Formula & Space group & Case & Method & Mean atomic volume [Å³/atom] & measured \\
\hline
Tm₆MnGe₂S₁₄ & P3, trigonal & - & PBE & 20.7 & - \\
ordered Al₀.₅Ga₀.₅N & P4/mmm, tetragonal & - & PET-OMat-S+D3(BJ) (machine-learned potential) & 8.9 & - \\
baddeleyite-type HfO₂ & - & - & PBE & 11.7 & volume 11.53 Å³/atom (diffraction) \\
MnCrP₈ & C2, monoclinic & - & PET-OMat-S (machine-learned potential) & 14.6 & - \\
RbNbWO₆ & Imma, orthorhombic & - & MACE-MPA-0+D3(BJ) (machine-learned potential) & 15.8 & - \\
HfIr3Rh3As4 & Amm2 & +2% biaxial strain in the (100) plane & MACE-MPA-0 (machine-learned potential) & 16.1 & - \\
NiNbPAs & Pnma, orthorhombic & - & PBE & 14.8 & - \\
ZrO₂ & P4₂/nmc, tetragonal & biaxial ε∥ = +0.75%, (110) plane & PET-OMAD-S (machine-learned potential) & 11.2 & unstrained ZrO2 (P42/nmc): volume 11.13 Å³/atom (diffraction) \\
NaInBr₄ & P3m1, trigonal & - & PBE+D3(BJ) & 27.6 & NaInBr4 (P212121): volume 32.80 Å³/atom (diffraction) \\
SrMgSe₂ & R-3m, rhombohedral & - & PBEsol+D3 & 24.5 & - \\
B6P & R-3m & - & PBEsol & 8.7 & - \\
cuprite-type Ag₂O & - & biaxial ε∥ = -1.6%, (001) plane & PBEsol & 17.3 & unstrained Ag2O (Pn-3m): volume 17.50 Å³/atom (diffraction) \\
LiAgCl₂ & R-3m, rhombohedral & - & r2SCAN+rVV10 & 18.7 & - \\
TiTaO4 & Cmmm & - & PBE & 11.4 & - \\
SnGeSi2O8 & P3 & at 4 GPa & rigid-ion Morse (force field) & 18.0 & - \\
HfTi₂ZrN₄ & P2/m, monoclinic & - & PBE & 10.8 & - \\